formula, symmetry, case, theory, remark, result, experiment
alpha-cesium perrhenate, -, "(001)-oriented surface, 7.3-Å-thick slab", TPSS, -, ionization energy 7.27 eV, -
SrRh2O6, P-31m, -, DFT (PBEsol), -, density of states within about 0.2 eV of the Fermi level 0.938 states/eV per atom; spin polarisation near the Fermi level 4.15 %; largest spin moment on one atom 0.095 μB, -
orthorhombic Zr3ZnO, Cmcm, -, MACE-MPA-0 (machine-learned potential), -, shear modulus (Hill average) 59.70 GPa; Young's modulus (Hill average) 157.1 GPa; Poisson's ratio (Hill average) 0.316; longitudinal speed of sound in a polycrystal 5.687 km/s; transverse speed of sound in a polycrystal 2.950 km/s; elastic Debye temperature 380.9 K, -
orthorhombic Zr3GaSe, Cmcm, -, r2SCAN+SOC, -, volume 21.2 Å³/atom, -
tetragonal LaAuO, P4/nmm, "Zn(Au), 1/16 substitution", DFT-LDA, doubtful: it includes the strain energy of another functional's geometry, substitution energy 0.26 eV, -
tetragonal Co2WSi3, P-4m2, "Co(Si)^{×} (site 2 of 3), supercell of 24 atoms", DFT (PBEsol), "doubtful: the moment doesn't fit the electron count, so bands are partly filled on this k-mesh", net spin moment of the cell 2.265 μB; largest spin moment on one atom 1.465 μB, -
tetragonal TaCu2Zn3, P4/mmm, "(110)-oriented surface, 8.0-Å-thick slab", PET-MAD-S 1.6 (machine-learned potential), -, surface energy 1.78 J/m2, -
cubic Ir4Cu3O12, Im-3, "Ir(i)^{×}, 38-atom simulation cell, with respect to the elemental phases", HSE06 hybrid DFT, doubtful: it includes the strain energy of another functional's geometry, formation energy 2.55 eV, -
Ba2Bi, I4/mmm, "Sn substituting for Bi, 1 in 10", r2SCAN+SOC, doubtful: it includes the strain energy of another functional's geometry, substitution energy 0.75 eV, -
monoclinic InAlS2, C2, "(100)-oriented surface, 5.0-Å-thick slab", HSEsol, -, calculated smallest direct gap 3.606 eV, -
rhombohedral Au3In3Sn, R-3, "Ge(Sn), 1/4 substitution", DFT (PBEsol), -, density of states within about 0.4 eV of the Fermi level 0.382 states/eV per atom, -
cubic MnRuNiGa, F-43m, "(110)-oriented surface, 8.3-Å-thick slab", r2SCAN meta-GGA, -, mean distance to the nearest neighbour 2.491 Å; distance between the film's outermost nuclei 6.456 Å; shortest distance between two atoms 2.421 Å, -
CaLa2ThN4, I4/mmm, "Lu substituting for Th, 1 in 4", r2SCAN meta-GGA, -, substitution energy 1.54 eV, -
NbMo4CuAl2, Pm, -, HSE12+SOC, -, calculated band gap 0.00 eV, -
orthorhombic La3Ru, Pnma, "Zr(La) (site 1 of 2), 8.33% Zr doping", optPBE-vdW, -, density of states within about 0.4 eV of the Fermi level 1.206 states/eV per atom, -
tetragonal AuAl, P4/nmm, "(101)-oriented surface, 8.8-Å-thick slab", rMS-RPBEl, -, density of states within about 0.2 eV of the Fermi level 0.381 states/eV per atom, -
monoclinic Ca2GdYLi4Pb4, C2/m, -, PET-OMat-S (machine-learned potential), -, formation energy -0.51 eV/atom, -
CuSO4, P-42c, "(101) surface, 7.9 Å film", HSEsol, -, largest spin moment on one atom 0.731 μB, -
Nb3Mo3CoAl, R3, "neutral N interstitial, 32-atom cell, from the pure elements", SevenNet-0 (machine-learned potential), -, formation energy -0.40 eV, -
orthorhombic SrSnO3 (strontium stannate), Cmcm, "(110)-oriented surface, 12.2-Å-thick slab", AM05, -, ionization energy 4.37 eV, "SrSnO3 (Pnma): ionisation energy = 8.024 eV (film, 11 nm, in situ UPS)"
monoclinic NaBiZr2O6, C2/m, "V(Zr)^{×}, 30-atom simulation cell, with respect to the elemental phases", r2SCAN meta-GGA, -, formation energy 10.83 eV, -
hexagonal Y2CSe, P63/mmc, "N(C), 1/8 substitution", DFT (PBEsol), -, density of states within about 0.4 eV of the Fermi level 0.154 states/eV per atom, -
SrLa3Rh8, R3m, "neutral Sr-on-La antisite (next to 1 La, 12 Rh and 3 Sr), 36-atom cell, from the pure elements", PET-OMAD-S (machine-learned potential), -, formation energy 1.34 eV, -
Hf2CoAu, P21/m, "(010) surface, 8.3 Å film", r2SCAN meta-GGA, -, work function 4.06 eV, -
tetragonal YPt2Cu, I4/mmm, -, DFT (PBEsol), -, density of states within about 0.4 eV of the Fermi level 0.347 states/eV per atom, -
cubic Mg6TiO8, Fm-3m, "Ga(Mg), 16.7% Ga doping", ωB97X, -, calculated gap between filled and empty levels 6.562 eV; net spin moment of the cell 1 μB; largest spin moment on one atom 0.858 μB, -
cubic ScIrCoGa, F-43m, -, HSE06 hybrid DFT, doubtful: it includes the strain energy of another functional's geometry, formation energy -0.67 eV/atom, -
monoclinic BaAgInP2, C2/m, "V(P)^{×} (3-fold site), supercell of 30 atoms", r2SCAN meta-GGA, -, mean outward shift of the defect site's first shell of neighbours -0.168 Å; largest shift of a host atom 0.237 Å, -
ZrIn2Al, I4/mmm, "(100) surface, 6.2 Å film", HISS, -, calculated band gap 0.00 eV, -
TaNb4Se2S2, C2/m, "P substituting for S, 1 in 6", WC, -, density of states within about 0.4 eV of the Fermi level 0.517 states/eV per atom, -
PtPdNi2Ge4, Pm, -, MACE-MPA-0 (machine-learned potential), -, shear modulus (Hill average) 45.67 GPa; Young's modulus (Hill average) 121.8 GPa; Poisson's ratio (Hill average) 0.334; longitudinal speed of sound in a polycrystal 4.355 km/s; transverse speed of sound in a polycrystal 2.176 km/s; elastic Debye temperature 293.0 K, -
monoclinic Cd6S4TeSe, C2, -, MS0, -, calculated band gap 0.00 eV, -